| Formula | Space group | System | expt. | Functional | Remark | E_form [eV atom⁻¹] |
|---|---|---|---|---|---|---|
| monoclinic Zn3As2O8 | C2/c | - | - | vdW-DF2 | doubtful: it includes the strain energy of another functional's geometry | -1.35 |
| trigonal YAlBN3 | P3m1 | - | - | r2SCAN | - | -0.81 |
| monoclinic In4PAs2Sb | Pm | - | - | PBE+D3 | - | -0.20 |
| monoclinic InGaSbAs | Cm | - | - | PBEsol | - | -0.13 |
| monoclinic Y2Fe17C2 | C2/m | - | - | PBE | - | -0.07 |
| tetragonal BaHfSb2 | I4/mmm | - | - | PET-OMat-S (machine-learned potential) | - | -0.60 |
| orthorhombic CuAlF4 | Cmmm | - | - | PW91 | doubtful: it includes the strain energy of another functional's geometry | -2.61 |
| tetragonal YPt2Pb2 | I4/mmm | - | - | PET-OMat-S (machine-learned potential) | - | -0.22 |
| Ni5Ga2Al3 | P4/mmm | - | - | r2SCAN | doubtful: it includes the strain energy of another functional's geometry | -0.56 |
| trigonal HfSSe | P3m1 | - | - | r2SCAN+rVV10 | - | -1.72 |
| ferroelectric lithium niobate | R3c | starting from the monoclinic Cc structure | formation enthalpy -1342 kJ/mol (rhombohedral, powder, 298 K, oxide melt solution calorimetry with thermochemical cycle) | PBEsol | - | -2.68 |
| trigonal MgGe2SnO5 | P3m1 | - | - | rev-vdW-DF2 | - | -1.52 |
| monoclinic GeSn3Si2N8 | C2 | - | - | PBE | doubtful: it includes the strain energy of another functional's geometry | -0.06 |
| monoclinic TiNbWN3 | Pm | - | - | PBEsol | - | -1.28 |
| orthorhombic AuInSbCl | Pmn2_1 | - | - | PBE+D3(BJ) | - | -0.21 |
| orthorhombic GdWBC | Pnma | - | - | PBE+U | - | -0.18 |